Computed values

Q: What does AM05 give for Mo2GaC (P-6m2, no. 187) (strained +2.25% in shear between [1-100] and [11-20])?
A: The average Fermi velocity is 3.654 10⁵ m/s.

Q: What does TM give for BaZrN2 (R-3m, no. 166)?
A: The average Fermi velocity is 2.671 10⁵ m/s.

Task: estimate the DFT-LDA result for Hf2FeIn (P4/mmm, no. 123) (remark: doubtful).
Answer: average Fermi velocity 2.247 10⁵ m/s

Task: estimate the WC result for NiAs-type ZrTe (remark: doubtful).
Answer: average Fermi velocity 3.229 10⁵ m/s

Q: What does DFT (PBEsol) give for TaNbN2 (P-3m1, no. 164) (+1.5% (11-20) biaxial strain, out-of-plane dimension fixed) (remark: doubtful)?
A: The average Fermi velocity is 4.371 10⁵ m/s.

Q: What does hybrid DFT (HSE06) give for LaBi (P4/mmm, no. 123) (pressure: 1.5 GPa) (remark: doubtful)?
A: The average Fermi velocity is 2.486 10⁵ m/s.

Task: estimate the DFT (r2SCAN) result for LuPo (P6_3/mmc, no. 194) (remark: doubtful).
Answer: average Fermi velocity 4.327 10⁵ m/s

Task: estimate the HSE12 result for WCu2Zn (P4/mmm) (remark: doubtful).
Answer: average Fermi velocity 8.087 10⁵ m/s

Q: What does DFT (r2SCAN) give for HfZr2Cu (P4/mmm) (remark: doubtful)?
A: The average Fermi velocity is 2.943 10⁵ m/s.

Task: estimate the DFT-LDA result for HfTe (P6_3/mmc, no. 194) (remark: doubtful).
Answer: average Fermi velocity 3.782 10⁵ m/s

Q: What does r2SCAN+rVV10 give for I (I4/mmm) (remark: doubtful)?
A: The average Fermi velocity is 13.61 10⁵ m/s.

Task: estimate the DFT (PBEsol) result for CsCl-type PbSe (pressure: 4 GPa).
Answer: average Fermi velocity 5.883 10⁵ m/s

Q: What does r2SCAN+rVV10 give for ZrTlAl2 (P4/mmm) (remark: doubtful)?
A: The average Fermi velocity is 6.181 10⁵ m/s.

Q: What does rMS-RPBEl give for L12 Ni3Fe (Pm-3m, no. 221) (ε_biax = +4.5% in the (111) plane) (remark: doubtful)?
A: The average Fermi velocity is 3.439 10⁵ m/s.

Task: estimate the hybrid DFT (HSE06) result for Ga (R-3m, no. 166) (remark: doubtful).
Answer: average Fermi velocity 15.07 10⁵ m/s

Q: What does PBEsol+D3+SOC give for AuZn2 (Immm, no. 71) (in the AuAg2 lattice) (remark: doubtful)?
A: The average Fermi velocity is 11.85 10⁵ m/s.

Task: estimate the DFT (r2SCAN) result for Nb3Al (P4/mmm, no. 123) (remark: doubtful).
Answer: average Fermi velocity 3.377 10⁵ m/s

Task: estimate the DFT (r2SCAN) result for CrHf2Pd (Fm-3m, no. 225) (remark: doubtful).
Answer: average Fermi velocity 2.899 10⁵ m/s

Task: estimate the DFT (r2SCAN) result for BS (P6_3mc, no. 186) (remark: doubtful).
Answer: average Fermi velocity 7.400 10⁵ m/s

Q: What does LDA (VWN) give for PtCu3 (Pm-3m) (-3% uniaxial strain along [110]) (remark: doubtful)?
A: The average Fermi velocity is 5.190 10⁵ m/s.

Q: What does MS2 give for LiBi (P6_3/mmc, no. 194)?
A: The average Fermi velocity is 6.732 10⁵ m/s.

Task: estimate the TPSS result for NiPdHg2 (P4/mmm, no. 123) (remark: doubtful).
Answer: average Fermi velocity 4.545 10⁵ m/s

Task: estimate the hybrid DFT (HSE06) result for Au2AgSb (P4/mmm) (remark: doubtful).
Answer: average Fermi velocity 9.499 10⁵ m/s

Q: What does BLYP give for AuAgIn2 (P3m1) (at 4 GPa) (remark: doubtful)?
A: The average Fermi velocity is 9.519 10⁵ m/s.

Task: estimate the DFT-LDA result for LiB (P6_3/mmc, no. 194) (remark: doubtful).
Answer: average Fermi velocity 5.375 10⁵ m/s

Task: estimate the DFT-LDA result for PdAgGa2 (P4/mmm) (remark: doubtful).
Answer: average Fermi velocity 8.133 10⁵ m/s

Task: estimate the DFT (PBEsol) result for BaSrRhGe (R3m) (-1% biaxial strain in the (0001) plane) (remark: doubtful).
Answer: average Fermi velocity 2.022 10⁵ m/s

Q: What does TM give for tetragonal TiRh (-1.5% strain applied along the [001] axis)?
A: The average Fermi velocity is 3.405 10⁵ m/s, the E_strain is 0.856 meV per atom and the uniaxial stress (+ tensile, − compressive) is -1.383 GPa.

Q: What does DFT (PBEsol) give for Mn3Ge (Pm-3m, no. 221) (↑↑↓ spin order)?
A: The average Fermi velocity is 2.453 10⁵ m/s, the spin polarisation in the vicinity of the Fermi level is -10.62 % and the highest spin moment of any atom is 2.684 Bohr magnetons.
In experiments on Mn3Ge (P63/mmc), the ordered moment is 2.5 μB (for Mn, roughly, at 100 K, by neutron diffraction, on a powder).

Q: What does DFT (r2SCAN) give for B19 VPt (Pmma) (+2.4% uniaxial strain along [100])?
A: The average Fermi velocity is 3.181 10⁵ m/s and the uniaxial stress (+ tensile, − compressive) is 8.158 GPa.

Task: estimate the DFT (PBEsol) result for Ti3Mo (I4/mmm).
Answer: average Fermi velocity 2.289 10⁵ m/s and E − E(Immm) 114.2 meV per atom

Task: estimate the DFT (PBEsol) result for Y2IrZn (P4/mmm) (remark: doubtful).
Answer: average Fermi velocity 5.257 10⁵ m/s